1. rhodium(IV) oxide (RhO2) [P42/mnm]: DFT-PBEsol volume 10.2 Å³ per atom
2. LiAlSi [F-43m], +2% biaxial strain in the (110) plane: PBEsol+D3(BJ) volume 17.1 Å³ per atom; vs experimental value: unstrained LiAlSi (F-43m): volume = 17.38 Å³/atom (diffraction)